DFT results

- HoIr2 [Fd-3m]: DFT-PBE lattice constant a 7.558 Å [expt.: a = 7.49 Å (diffraction)]
- α-elemental terbium: PBE+D3 (remark: 4f moments left out) spin moment of Tb 0.00 μB [expt.: ordered moment = 9.5 μB (hcp, for Tb, neutron diffraction)]